| compound | space group | system | functional | remark | result | lab value |
|---|---|---|---|---|---|---|
| In₂Ga₂AlSb₅ (indium gallium aluminum antimonide) | R3m | - | r2SCAN | - | lowest zone-center optical phonon frequency (negative if imaginary) 28.64 cm^-1 | - |
| PtPdTe2S2 | P2/m | - | r²SCAN+rVV10 | - | calculated E_gap 0.00 eV | - |
| gallium arsenide | - | +2% biaxial strain in the (001) plane | PBE | - | theoretical density 4.897 g/cc; mean nearest-neighbour (NN) spacing 2.517 Å; distance from arsenic to the closest atom in its first coordination shell 2.517 Å; first-shell As bond distance (max.) 2.517 Å; out-of-plane strain normal to (001) -1.731 % | unstrained GaAs (zincblende, F-43m): density = 5.3 g/cm³ (300 K) |
| Sc₅Al₂N₇ (scandium aluminum nitride) | C2/m | - | SevenNet-l3i5 (machine-learned potential) | - | V/N 10.8 Å³/atom | - |
| ordered Al₁.₅Ga₀.₅O₃ | Cm | -3% biaxial strain in the (010) plane | PBE+D3(BJ) | doubtful | orientationally averaged effective hole mass (harmonic average) 3.897 m₀ | - |
| rock-salt KCl | Fm-3m | - | GW (G0W0 from LDA) | - | calculated E_gap 8.08 eV | band gap = 8.7 eV (rock salt, mostly low-temperature values) |
| scandium nitride | P6₃/mmc | - | SevenNet-l3i5 (machine-learned potential) | - | V/N 11.8 Å³/atom | ScN (Fm-3m): volume = 11.39 Å³/atom (diffraction) |
| Mn6SnGe | P4/mmm | +1.5% uniaxial strain along [100], other dimensions held | SevenNet-l3i5 (machine-learned potential) | not the ground state | elastic strain energy 1.684 meV per atom; uniaxial stress (tension positive) 2.582 GPa | - |
| SnPbSTe | R3m | - | HSE06 | - | calculated E_gap 1.01 eV | - |
| PbGe₂Se₃ | P3̄m1 | - | PBE | without LO-TO splitting | ω_max(Γ) 175 cm^-1 | - |
| yttrium niobate | P2₁/c | - | r2SCAN | - | distance from yttrium to the closest atom in its first coordination shell 2.212 Å; first-shell Y bond distance (max.) 2.346 Å | - |
| Pb₃S₂Se | P3̄m1 | - | LDA | - | bulk modulus B 62 GPa | - |
| RuSi2 | Fm-3m | - | LDA | without LO-TO splitting | ω_max(Γ) 268 cm^-1 | - |
| lanthanum monoxide | Fm3̄m | on the lattice of SmO | LDA | - | D(E) averaged from about 0.2 eV below to about 0.2 eV above E_F 0.450 states/eV per atom; average Fermi velocity 7.563 10⁵ m/s | - |
| NaCl-type calcium selenide | - | - | GW (G0W0 from PBE) | - | calculated E_gap 3.55 eV | band gap = 3.85 eV (NaCl type, single crystal, 2 K, indirect, X conduction band to Gamma valence band) |
| LiNb₂O₄ (lithium niobium oxide) | Fd3̄m | - | WC | - | D(E) averaged from about 0.4 eV below to about 0.4 eV above E_F 0.415 states/eV per atom | - |
| MgH₂O₂ | - | nanosheet | LDA | - | ionization energy 4.59 eV | - |
| antimony trisulfide | R3̄m | +1.5% biaxial strain in the (0001) plane | PBE+D3(BJ) | - | V/N 23.9 Å³/atom | unstrained Sb2S3 (Pnma): volume = 24.33 Å³/atom (225 K, diffraction) |
| titanium nitride | - | - | PBE | - | V/N 9.6 Å³/atom | volume = 9.51 Å³/atom (diffraction) |
| ScAgBr₄ (scandium silver bromide) | P2/m | -0.8% uniaxial strain along [001] | PBE+D3(BJ) | - | orientationally averaged effective hole mass (harmonic average) 1.008 m₀; elastic strain energy 0.178 meV per atom; uniaxial stress (tension positive) -0.212 GPa | - |
| α2-trititanium aluminide | - | - | HSEsol | - | calculated E_gap 0.00 eV | band gap = 0 eV (metallic, no gap) |
| WZrTe₄ (tungsten zirconium telluride) | Cm | at 3 GPa | PBE+D3(BJ) | - | D(E) averaged from about 0.2 eV below to about 0.2 eV above E_F 0.572 states/eV per atom | - |
| ScAl₂InO₆ (scandium aluminum indium oxide) | R3 | on the lattice of ScInGa2O6 | r²SCAN0 | - | calculated E_gap 5.74 eV | - |
| VSnS₄ (vanadium tin sulfide) | P2/m | on the lattice of VSnSe4 | r2SCAN | - | magnetic moment 0.00 Bohr magnetons per atom | - |